Computed values

Heusler Mn2VGa (space group Fm-3m) by AM05 => spin moment of Mn 1.25 μB, spin moment of V 0.58 μB [experimental value: ordered moment -1.28 μB (for Mn, 295 K, neutron diffraction at room temperature), ordered moment 0.71 μB (for V, 295 K, neutron diffraction at room temperature)]
α-manganese arsenide (space group P63/mmc) by r2SCAN+D3 => spin moment of Mn 3.67 μB, spin moment of As 0.17 μB [experimental value: ordered moment 3.5 μB (NiAs type, powder, for Mn, 130 K, magnetic form factor extrapolated to zero scattering vector, neutron diffraction), ordered moment 0.23 μB (NiAs type, for As, induced, antiparallel to Mn moment, neutron diffraction)]
alpha-manganese(II,III) oxide by RPBE => spin moment of Mn 3.84 μB [experimental value: ordered moment 4.2 μB (give or take 0.1, for Mn²⁺ on the tetrahedral site, the largest, at 10 K, by neutron diffraction, on a powder of the natural mineral)]
hexagonal yttrium manganite (space group P63cm) by r2SCAN+U => spin moment of Mn 3.27 μB [experimental value: ordered moment 3 μB (hexagonal ferroelectric, for Mn, neutron diffraction)]
rutile manganese(II) fluoride (space group P42/mnm) by SCAN => spin moment of Mn 4.21 μB [experimental value: ordered moment 4.98 μB (rutile, for Mn, extrapolated to 0 K)]
BiMnO3 (space group C2/c) by vdW-DF-cx => spin moment of Mn 3.39 μB [experimental value: BiMnO3 (monoclinic perovskite, C2): ordered moment 3.2 μB (for Mn, 20 K, neutron powder diffraction)]
L21 Ru2MnGa by PBE0 => spin moment of Mn 3.60 μB
MnB4 (space group P21/c) by MS2 => spin moment of Mn 0.45 μB
Mn3Al2Si3O12 (space group Ia-3d) by r2SCAN+D4 => spin moment of Mn 4.32 μB
BaMn2As2 (barium manganese arsenide) (space group I4/mmm), structure from r2SCAN relaxation by PBEsol with its own U and V => spin moment of Mn 4.27 μB [experimental value: ordered moment 3.9 μB (ThCr2Si2 type, for Mn)]
Cu2MnAl Heusler alloy (space group Fm-3m) by optB86b-vdW => spin moment of Mn 3.32 μB [experimental value: ordered moment 4 μB (Heusler, for Mn)]
MnPSe3 (manganese phosphorus triselenide) (space group R-3) by vdW-DF2 => spin moment of Mn 4.27 μB [experimental value: ordered moment 4.666 μB (layered rhombohedral, powder, for Mn, 15 K, neutron magnetic PDF)]
SrMn2As2 (space group P-3m1) by PBE+U => spin moment of Mn 4.40 μB [experimental value: ordered moment 3.6 μB (trigonal CaAl2Si2-type, for Mn, neutron diffraction)]
orthorhombic terbium manganite by PBE+U (remark: 4f moments left out) => spin moment of Mn 3.39 μB [experimental value: ordered moment 3.9 μB (single crystal, for Mn, 15 K, neutron diffraction)]
calcite-type manganese carbonate by revPBE+D3 (remark: D3 may have made this false) => spin moment of Mn 4.20 μB [experimental value: ordered moment 5 μB (calcite, for Mn)]
FeB-type MnB (space group Pnma) by r2SCAN => spin moment of Mn 2.15 μB
Pd2MnSn (space group Fm-3m) by r2SCAN+D3 => spin moment of Mn 4.18 μB [experimental value: ordered moment 4.23 μB (for Mn, magnetic and neutron diffraction study)]
BaMn2Sb2 (space group I4/mmm) by PBE0 => spin moment of Mn 4.41 μB [experimental value: ordered moment 3.83 μB (tetragonal ThCr2Si2-type, single crystal, for Mn, 6 K, single-crystal neutron diffraction)]
Cu2MnIn (space group Fm-3m) by rVV10 => spin moment of Mn 3.56 μB
MnGa4 (space group Im-3m) by rev-vdW-DF2 => spin moment of Mn 1.15 μB [experimental value: ordered moment 0.8 μB (for Mn, at 1.5 K, by neutron powder diffraction, on a polycrystal)]
BaMnF4 (barium manganese fluoride) (space group Cmc21) by optB86b-vdW => spin moment of Mn 4.08 μB [experimental value: ordered moment 4.8 μB (for Mn, neutron diffraction)]
α-manganese(III) oxide (space group Pbca) by vdW-DF-cx => spin moment of Mn 3.23 μB [experimental value: ordered moment 3.5 μB (for Mn, 2 K, neutron powder diffraction)]
AlB2-type manganese diboride by RPBE => spin moment of Mn 2.37 μB [experimental value: ordered moment 2.6 μB (for Mn, by neutron diffraction)]
higher manganese silicide Mn15Si26 by revPBE+D3 => spin moment of Mn 0.00 μB
Mn2ZnAs2 (space group P-3m1) by PBE => spin moment of Mn 3.29 μB
spinel manganese ferrite by PBEsol => spin moment of Mn 2.83 μB, spin moment of Fe 3.51 μB [experimental value: ordered moment 4.6 μB (spinel, for Mn, 4.2 K, tetrahedral A site, neutron diffraction), ordered moment 4.6 μB (spinel, for Fe, 4.2 K, octahedral B site, neutron diffraction)]
braunite (Mn7SiO12) by r2SCAN+U => spin moment of Mn 4.21 μB
tephroite (manganese orthosilicate) by HSEsol => spin moment of Mn 4.23 μB [experimental value: ordered moment 4.33 μB (tephroite, single crystal, for Mn, 20 K, M2 site, antiferromagnetic component, in applied magnetic field, polarized neutron diffraction)]
CdI2-type manganese(II) iodide by B3LYP (remark: it relaxed far from the starting structure) => spin moment of Mn 4.61 μB [experimental value: ordered moment 4.6 μB (hexagonal, for Mn, neutron diffraction)]
Co2MnGe (space group Fm-3m) by PBE => spin moment of Mn 2.97 μB [experimental value: ordered moment 3.25 μB (for Mn, XMCD)]
MnBr2 (space group P-3m1) by rVV10 => spin moment of Mn 4.37 μB [experimental value: ordered moment 5 μB (CdI2 type, for Mn)]
Sm2Mn3Sb4S12 (space group C2/m) by optB88-vdW (remark: 4f moments left out) => spin moment of Mn 4.06 μB